First-principles data

Task: estimate the PET-MAD-S 1.6 (machine-learned potential) result for Ga₂InB₂As₅ (space group #44).
Answer: longitudinal wave velocity of the polycrystalline aggregate 5.297 km/s, shear sound speed (polycrystalline) 3.146 km/s and elastic-constant Debye temperature T_D 384.8 K

Q: What does GGA-PBEsol give for Y₂MgSiN₄ (space group #121)?
A: The hole eff. mass (directional harmonic avg.) is 1.495 m_e, the Voigt–Reuss–Hill shear modulus is 30.99 GPa, the Young's modulus (Voigt–Reuss–Hill average) is 85.71 GPa, the elastic tensor component C11 is 184.7 GPa and the elastic tensor component C12 is 95.23 GPa.

Task: estimate the B3LYP result for Pb5S2Te3 (space group C2/m).
Answer: calculated electronic band gap 1.47 eV

Q: What does DSH give for chalcopyrite MgSiP2 (space group I-42d) (+2.25% shear strain between [100] and [001])?
A: The calculated smallest valence-to-conduction band gap at the same k-point is 2.167 eV.
In experiments on unstrained MgSiP2 (I-42d), the band gap is 2.2 eV.

Task: estimate the GFN1-xTB (tight binding) result for hcp metallic rhodium (space group #194) (at 12 GPa).
Answer: volume 13.6 Å3/atom
Experimentally, Rh (Fm-3m) at ambient pressure has a volume of 13.75 Å³/atom (diffraction).

Q: What does r²SCAN give for SrAu₂GeSn (space group #44)?
A: The lowest q = 0 optical phonon frequency ν_opt (minus sign if imaginary) is 26.84 1/cm.

Task: estimate the GGA-PBEsol result for ordered Sr₀.₅Ca₀.₅O₂ (space group #5) ((001) in-plane biaxial strain of -3%).
Answer: volume 13.3 Å3/atom

Q: What does r²SCAN give for ordered Cs₀.₂₅Rb₀.₂₅Li₀.₅Br₀.₇₅Cl₀.₂₅ (space group #38)?
A: The highest zone-center phonon frequency of the computed cell is 346.9 1/cm and the energy of mixing ΔE_mix (reference states: CsRbLi₂Br₄ and CsRbLi₂Cl₄, both in space group Amm2) is 9.438 meV per atom.